Computed values

Calculations on Cu$_{2}$InAlO$_{4}$ (space group P$\bar{3}$m1) (at 4.5 GPa) with GGA-PBE yield a theoretical band-gap energy of 0.7 eV.

Calculations on NbMo2S3Se3 (space group P3m1) (+2.25% biaxial strain in the (0001) plane, other dimensions held) with LDA yield an average DOS within approximately ±0.2 eV of the Fermi level of 0.309 states/eV per atom.

Calculations on ferroelectric lithium niobate with GGA-PBE (remark: doubtful) yield an electron effective mass m* of 1.41 m₀.

Calculations on trigonal Sn4BNS2 (space group #164) with PET-OMat-S (machine-learned potential) yield a K$_{0}$ of 31 GPa.

With vdW-DF-cx, we obtain for TaSbCl (space group P3m1) (at 4 GPa) an average DOS within approximately ±0.2 eV of the Fermi level of 0.427 states/eV per atom and a mean carrier speed at the Fermi energy of 5.468 10⁵ m/s.

Calculations on tolbachite (CuCl2) (space group C2/m) with LDA yield a magnetization M of 0.0 Bohr magnetons per atom.

With GGA-PBEsol, we obtain for ScZrTaV (space group Pmm2) ((001) plane strained biaxially by +1.5%) a theoretical band-gap energy of 0.0 eV.

Calculations on L10 CoPt (space group P4/mmm) with EAM (force field) yield an atomic volume of 13 Å^3/atom. As measured, it has a volume of 13.34 Å³/atom (diffraction).